First-principles data

The (010) facet of CdK2O2 in Pbcn, #60 (slab thickness = 9.2 Å) was studied in r2SCAN+D3(BJ)-ATM, where its IP equals 3.43 eV.
The (100) surface of Cs2SnBr4I2 in I4/mmm (7.9 Å film) was studied in HISS, where its IP equals 7.44 eV.
In the lab, CeO2 (Fm-3m) shows an ionisation energy of 7.55 eV (film, (111) face, photoelectron spectroscopy). Within HSE06, the (311) facet of ceria (CeO2) in Fm-3m, #225 (slab thickness = 9.8 Å) is found to have an IP of 6.13 eV.
The (110) surface of BeGeAs2 in I-42d (15.3 Å film) was studied in r2SCAN, where its IP equals 5.22 eV.